DFT results

- Mn3NiCu2Al6 (P2/m, No. 10), P = 6 GPa: DFT-PBE net moment 0.49 μB/atom
- MoTa2VO8 (Cm), -1% biaxial strain in the (001) plane: DFT-PBE net moment 0.25 μB/atom
- MnTiCl6, nanosheet, under an in-plane biaxial strain of +2.4%: DFT (r2SCAN) net moment 0.62 μB/atom
- Ru4SiPd (P-6m2, No. 187), using the Ru4SiGe cell parameters: DFT-PBE net moment 0.23 μB/atom
- Ba3MnVO7 (I4mm): PBE+U net moment 0.33 μB/atom
- Sr2LaRuO6 (R-3, No. 148): DFT (r2SCAN) net moment 0.30 μB/atom
- MnSnTa2O8 (C2/m, No. 12), opposite spins on successive (001) layers: hybrid DFT (HSE06) net moment 0.00 μB/atom
- Be3CoO4 (I-42m, No. 121): DFT-PBE net moment 0.38 μB/atom
- ordered Zn0.5Cd0.5CuF4 (I422, No. 97): PBE+U net moment 0.17 μB/atom
- RuCr2Pd (P4/mmm, No. 123): DFT-PBE net moment 0.00 μB/atom
- CuSn3O4, nanosheet: DFT-PBEsol (remark: doubtful) net moment 0.06 μB/atom
- ScHfFe4 (F-43m), -1.5% biaxial strain in the (110) plane: DFT-PBEsol net moment 0.92 μB/atom
- Ni20Al3B6 (Fm-3m, No. 225): DFT-PBE net moment 0.00 μB/atom
- TiNbO4 (R-3m, No. 166): DFT (LDA) net moment 0.15 μB/atom
- FeRhPtAl (Pmmm, No. 47), P = 4.5 GPa: DFT-PBEsol net moment 0.93 μB/atom
- Cu2CdSnO4 (P-3m1, No. 164), biaxial ε_∥ = +0.75%, (0001) plane: hybrid DFT (HSE06) net moment 0.07 μB/atom
- Ti4CrAlN2 (P-6m2), +1% uniaxial strain along [0001]: DFT (r2SCAN) net moment 0.36 μB/atom
- Fe2PtNi5 (Pmm2, No. 25), uniaxially strained by +3% along [001], zero transverse strain: DFT-PBEsol net moment 1.17 μB/atom
- ordered Ge0.5Sn0.5MoTe3 (R3, No. 146), biaxial ε_∥ = -1.5%, (0001) plane: DFT (r2SCAN) net moment 0.46 μB/atom
- inverse Heusler Mn2CoGe (F-43m, No. 216): DFT (LDA) net moment 0.75 μB/atom; vs experiment: saturation moment per atom 0.7475 μB (polycrystal, 5 K, SQUID)
- Ni3Ag2Cu3Pd4 (P3m1, No. 156): vdW-DF-C09 net moment 0.20 μB/atom
- H2MnFeO4 (Pmc2_1, No. 26), uniaxially strained by -1.5% along [010], zero transverse strain: DFT-PBEsol (remark: doubtful: the cell isn't fully relaxed) net moment 0.10 μB/atom
- Pt2MgCoO4 (P2/m, No. 10): DFT (LDA) net moment 0.00 μB/atom
- Na2CoSnO4 (Pc): PBE+U net moment 0.38 μB/atom
- Rb2Mn2O3 (I2_13, No. 199): PBE+U net moment 0.00 μB/atom
- 1T-vanadium(II) chloride: LDA+U (remark: not the ground state) net moment 1.00 μB/atom
- PtPdFe2 (C2/m, No. 12): LAK net moment 1.66 μB/atom
- FePt3 (P4/mmm, No. 123): DFT-PBE net moment 0.00 μB/atom; vs experiment: FePt3 (disordered, Fm-3m): saturation moment per atom 1 μB (disordered by plastic deformation, 24.9 at.% Fe)
- GdRu2SiC (Cmcm): PBE+U net moment 1.42 μB/atom
- MgFeO3 (R-3, No. 148), (0001) in-plane biaxial strain of +2%, no out-of-plane cell relaxation: DFT-PBE net moment 0.40 μB/atom
- Pb2RuSnO6 (P4/mmm, No. 123): DFT-PBE net moment 0.15 μB/atom
- MnCoNi2 (F-43m, No. 216): LDA (VWN) net moment 1.24 μB/atom